ThSe2 (Pnma): calculated and measured properties

Density. Calculations give 8.367 g/cm³ with r2SCAN meta-GGA, 8.48 g/cm³ with r²SCAN+rVV10, 8.5 g/cm³ with rev-vdW-DF2, 8.37 g/cm³ with DFT (PBE) and 8.71 g/cm³ with HSEsol. Measurements give 8.5 g/cm³.

Volume. Calculations give 25.8 Å³/atom with r2SCAN meta-GGA, 24.78 Å³/atom with HSEsol, 25.75 Å³/atom with SevenNet-0 (machine-learned potential), 25.79 Å³/atom with DFT (PBE), 25.78 Å³/atom with r²SCAN+SOC, 25.39 Å³/atom with rev-vdW-DF2, 25.45 Å³/atom with r²SCAN+rVV10, 24.68 Å³/atom with DFT (PBEsol) and 25.89 Å³/atom with optB88-vdW. Experiment gives 25.41 Å³/atom (diffraction).